Simulation summary

Experimentally, CsYCdSe3 (Cmcm) has an optical gap of 2.54 eV (for light along the 11.1 Å axis, at an unstated temperature, by optical absorption, on a single crystal). When CsYCdSe3 (space group Cmcm, orthorhombic) (at the r2SCAN+rVV10 geometry) is calculated with G0W0 and the Wannier-Mott model, for the lowest exciton, which may be dark or indirect (remark: with the binding by the Wannier–Mott model), the calculated optical gap is 3.63 eV.